optB88-vdW predicts that WTiS2Se2 in No. 187 has a formation energy of -0.96 eV per atom. MS-PBEl gives InAsO4 in No. 63 a calculated smallest direct gap of 1.974 eV. DFT-HSE06 gives Zr2As in No. 189 an elastic constant C33 of 222.4 GPa, an elastic constant C44 of 86.89 GPa, a Poisson's ratio (Hill average) of 0.275, a longitudinal speed of sound in a polycrystal of 5.746 km/s, a transverse speed of sound in a polycrystal of 3.201 km/s and an elastic Debye temperature of 393.4 K. PET-MAD-S 1.6 (machine-learned potential) predicts that Mg2Zn5O7 in R3m has a volume of 11.8 Å³ per atom. PET-OMat-S (machine-learned potential) gives ZrTiN2 in P-6m2 a formation energy of -1.66 eV per atom. PET-OMAD-S (machine-learned potential) gives Ga6AlAsSb6 in No. 44 ([100] axis strained uniaxially by +0.5%) an energy relative to the unstrained cell of 0.175 meV/atom and a uniaxial stress, positive in tension of 0.385 GPa. PET-OMAD-S (machine-learned potential) gives cubic KTaO3 ([111] axis strained uniaxially by -1%) a lowest optical phonon at the zone centre (negative if imaginary) of 111.9 cm⁻¹, a mean lattice thermal conductivity at 300 K of 15.72 W/(m K), a lattice thermal conductivity across the c axis at 300 K of 15.94 W/(m K), a lattice thermal conductivity along the c axis at 300 K of 15.28 W/(m K) and a mean lattice thermal conductivity at 300 K with a single isotope of each element of 15.80 W/(m K). In experiments on unstrained KTaO3 (Pm-3m), the thermal conductivity is 13.1 W/(m K) (300 K). PET-OMat-S (machine-learned potential) gives WCo5 in No. 189 (fixed CuCo5 cell) a lowest optical phonon at the zone centre (negative if imaginary) of 148.7 cm⁻¹. DFT (LDA) predicts that Sn2SiC in P3m1 (+2% uniaxial strain along [0001]) has a density of states within about 0.2 eV of the Fermi level of 0.206 states/eV per atom and a mean Fermi velocity of 3.897 10⁵ m/s. HSEsol gives TaMo5 in No. 65 (external pressure of 15 GPa) a volume of 14.8 Å³ per atom. HSE06+D3(BJ) predicts that TaWS4 in P-6m2 has a lowest optical phonon at the zone centre (negative if imaginary) of 33.15 cm⁻¹. DFT-r2SCAN gives Ti4WZn3 in No. 123 a volume of 15.5 Å³ per atom. DFT-r2SCAN gives PdIn in No. 221 ([111] axis strained uniaxially by +1.5%) a lowest optical phonon at the zone centre (negative if imaginary) of 126.4 cm⁻¹. MS1 predicts that RbBa2SbO in No. 123 has a hole mass (harmonic mean over directions) of 0.285 m_e. PET-OMat-S (machine-learned potential) gives TaAlCo4 in No. 216 a shear modulus (Hill average) of 77.23 GPa, a Young's modulus (Hill average) of 206.4 GPa, an elastic constant C11 of 290.1 GPa, an elastic constant C12 of 169.6 GPa, an elastic constant C44 of 91.17 GPa and a Poisson's ratio (Hill average) of 0.336. DFT-PBEsol gives VGeSi in No. 107 (fixed WGeSi cell) a density of states within about 0.2 eV of the Fermi level of 0.447 states/eV per atom and a mean Fermi velocity of 4.752 10⁵ m/s. rVV10 predicts that TlCdFBr2 in P21/m has a volume of 27.2 Å³ per atom. WC predicts that MgGeN2O8 in C2/m (remark: doubtful: it includes the strain energy of another functional's geometry) has a formation energy of -0.75 eV per atom. DFT-PBEsol gives Ti3MoSi2 in No. 65 a longitudinal speed of sound in a polycrystal of 6.858 km/s, a transverse speed of sound in a polycrystal of 3.591 km/s and an elastic Debye temperature of 489.5 K. DFT-r2SCAN predicts that Nb2VIr in No. 40 has a mean distance from V to its 14 nearest neighbours of 2.919 Å. DFT-PBEsol gives ZrGeO4 in No. 65 a lowest optical phonon at the zone centre (negative if imaginary) of 122.7 cm⁻¹, a mean electronic relative permittivity of 4.936 and a long-wavelength refractive index (mean over directions) of 2.222. DFT-r2SCAN gives Ba3HfSn2O9 in No. 164 a volume of 14.2 Å³ per atom. PET-MAD-S 1.6 (machine-learned potential) gives V2Nb2CN in No. 156 (remark: without LO-TO splitting) a highest zone-center phonon of 643 cm⁻¹. SevenNet-l3i5 (machine-learned potential) gives Cu5ZnAl2 in Cmmm (remark: doubtful: it relaxed to a cell whose proportions differ from the given one's by over 8%) a volume of 12.8 Å³ per atom.